MgNiO2 in I4_1/amd, #141, +2% biaxial strain in the (001) plane, other dimensions held | LDA (remark: not the ground state) | net magnetic moment 0.25 μB/atom
AgAlSe2 in P3m1, #156, +0.75% uniaxial strain along [1-100] | mTASK | calculated smallest direct gap 2.604 eV; vs measured: unstrained AgAlSe2 (I-42d): band gap = 2.55 eV
ordered Cd0.25Zn0.75Se0.5Te0.5 in Cm, #8 | HSE06 (remark: without LO-TO splitting) | highest zone-center phonon frequency 204 cm-1
F2Sr2Te2Zn in P-4m2, #115 | SevenNet-l3i5 (machine-learned potential) (remark: without LO-TO splitting) | highest zone-center phonon frequency 257 cm-1
Ge2SiSn3 in P3m1, #156 | GFN1-xTB (tight binding) | volume 28.0 Å³/atom
Bi3Ga3InP in Amm2, #38 | PET-MAD-S 1.6 (machine-learned potential) | formation energy -0.02 eV/atom
HfSeTe in C2/m, #12, at 4 GPa | rVV10 (remark: without LO-TO splitting) | highest zone-center phonon frequency 206 cm-1
Ga3Ir4Si in P4/mmm, #123 | HSE06 | formation energy -0.58 eV/atom
La4Se3SF4 in Fmm2 | PBEsol | hole mass (harmonic mean over directions) 0.514 m_e | shear modulus (Hill average) 43.12 GPa | Young's modulus (Hill average) 111.5 GPa | highest zone-centre vibration of the computed cell 348.5 cm⁻¹ | energy of mixing from LaSF and LaSeF in the P-6m2 structure 4.639 meV/atom | Poisson's ratio (Hill average) 0.292
GdO3Sc in Pnma, #62, -2% uniaxial strain along [001] | PBEsol | volume 12.2 Å³/atom; vs measured: unstrained GdO3Sc (Pnma): volume = 12.47 Å³/atom (diffraction)
Ba2O6ScV in Fm-3m, #225 | PBEsol | shear modulus (Hill average) 100.7 GPa | Young's modulus (Hill average) 250.8 GPa | elastic constant C11 294.5 GPa | elastic constant C12 98.80 GPa | elastic constant C44 102.6 GPa
Br2K in C2/m, #12, +4.5% biaxial strain in the (100) plane | PBE0-1/3 | calculated smallest direct gap 4.840 eV | energy relative to the unstrained cell 6.741 meV/atom | mean in-plane stress, positive in tension 0.565 GPa